PtIr2Au3 (#99) by WC -> calculated electronic band gap 0.00 eV
α-MgCl2 (R-3m) by PET-MAD-S 1.6+D3(BJ) (machine-learned potential) -> atomic volume 22.1 Å3/atom; vs experiment: volume 21.88 Å³/atom (diffraction)
ordered Cd0.4Zn0.6S0.8Se0.2 (#160) by PET-OMat-S+D3(BJ) (machine-learned potential) -> K0 64 GPa
CoPtAl2 (Pmc21) by PBEsol -> cell parameter a 4.044 Å, b 5.165 Å, lattice parameter c 5.185 Å, density 9.444 g cm⁻³, average nearest-neighbor distance ⟨dNN⟩ 2.442 Å, min. internuclear distance 2.364 Å
Ce2NAs, slab cut parallel to the (11-20) plane, ~8 Å thick, indexed on the ordered crystal's axes, outermost Ce replaced by La by PBEsol -> maximum site-projected spin moment 0.497 μB
CaLi2, slab cut parallel to the (10-10) plane, ~11 Å thick, outermost Ca replaced by Sr by BLYP -> vacuum work function 2.23 eV
GeAlAsSe(110) surface (#123), 10.9 Å thick layer by optB88-vdW (remark: doubtful: it includes the strain energy of another functional's geometry) -> surface energy per unit area 0.39 J/m^2
BCT-zinc oxide(100) surface, 5.5 Å thick layer by LDA -> ionization potential 5.66 eV; vs experiment: ZnO (P63mc): ionisation energy 7.82 eV (photothreshold)
ordered Sr0.5Ca0.5Si2 (#13) by PBE+D3(BJ) (remark: doubtful) -> DOS within ~0.4 eV of EF 0.285 states/eV per atom
PdSeS(010) surface (#29), 17.1 Å thick layer by SCAN -> vacuum work function 5.18 eV
WP (P-6m2) by WC -> DOS within ~0.4 eV of EF 0.382 states/eV per atom
ordered Mg0.8Zn0.2O (#166), Cl-for-O substitution (ClO) (site 3 of 3), 1 out of 20 by PBE -> cell parameter a 3.058 Å, lattice parameter c 37.84 Å, average bond length at the dopant site (6 nearest neighbors) 2.412 Å, volumetric strain based on volume per atom 4.975 %
ordered Ba0.5Sr0.5NbO3 (#123) by MS2 -> calculated electronic band gap 0.00 eV
MoSeTe (#186), 2D sheet, 5-layer by PBE (remark: doubtful) -> vacuum work function 5.39 eV
RuPdGe2 (#4) by SevenNet-0 (machine-learned potential) -> lowest q = 0 optical phonon frequency ν_opt (minus sign if imaginary) 54.39 1/cm
gray antimony (Sb), (0001) facet, 3.7 Å thick layer by PBEsol -> conduction band minimum below the vacuum level 4.20 eV
TaMo3S8 (#187), As-for-S substitution (AsS) (site 4 of 4), 1 out of 24 by GFN1-xTB (tight binding) -> DOS within ~0.4 eV of EF 0.370 states/eV per atom
tetragonal perovskite barium titanate, neutral Ti vacancy (VTi), vs. pure elements, 30 atoms/cell by revPBE (remark: doubtful: it includes the strain energy of another functional's geometry) -> formation energy 13.58 eV
CdI2-type tin diselenide, 2D sheet, 2-layer by PBE+D3(BJ) -> ionization potential 5.93 eV
InN (F-43m), neutral In interstitial, 32-atom cell, N-rich by PET-OMat-S+D3(BJ) (machine-learned potential) -> formation energy 6.07 eV
CrFeCoZn (F-43m), (110) surface, 6.1 Å film by PBEsol (remark: doubtful) -> DOS within ~0.2 eV of EF 1.052 states/eV per atom
ordered Hf0.5Zr0.25Ti0.25O2 (#82), Cu-for-Ti substitution (CuTi), 1 out of 4 by PBE -> substitution energy 10.15 eV
cadmium sulfide (#119), Mn-for-Cd substitution (MnCd), 6.25% Mn-doped, under +2% (001) epitaxial strain by PBEsol+U -> net spin magnetic moment per cell 5.002 μB, maximum site-projected spin moment 4.522 μB
SnGeSeTe (R3m) by r2SCAN -> atomic volume 28.2 Å3/atom
silica(110) surface (#82), 6.3 Å thick layer by AM05 -> ionization potential 8.16 eV; vs experiment: SiO2 (amorphous): ionisation energy 9.4 eV
ordered Sb2Se1.5S1.5 (#31) by PBE+D3 (remark: doubtful: it includes the strain energy of another functional's geometry) -> formation energy -0.29 eV/atom
theta-alumina, neutral O vacancy (VO) (site 1 of 3), calculated in a cell of 30 atoms by PBE -> calculated maximum gap around the Fermi energy 3.212 eV, calculated energy of the lowest unoccupied state relative to the highest occupied state 3.212 eV; vs experiment: undoped Al2O3 (θ, C2/m): band gap 7.4 eV
ordered SnAs0.75P0.25 (#221), Al-for-Sn substitution (AlSn) (next to 6 As), 1 out of 16 by PBE -> substitution energy -0.24 eV
AgGaAsBr (Cc), (010) surface, 8.3 Å film by PBEsol -> average nearest-neighbor distance ⟨dNN⟩ 2.467 Å, separation of the film's two opposite outermost atomic planes 6.907 Å, min. internuclear distance 2.395 Å
lithium bromide (#139), neutral interstitial H atom (H_{i}), +2% biaxial (001) strain, 32-atom supercell, Br-rich conditions by MACE-MPA-0 (machine-learned potential) -> formation energy 2.31 eV
HfTaTe4 (#10), 2D sheet, layer count 1 by PBE+rVV10L -> calculated electronic band gap 0.00 eV
GeSb2Te4, neutral Te vacancy (next to 6 Sb) in a sheet, 28-atom cell by BLYP (remark: doubtful) -> vacuum work function 4.03 eV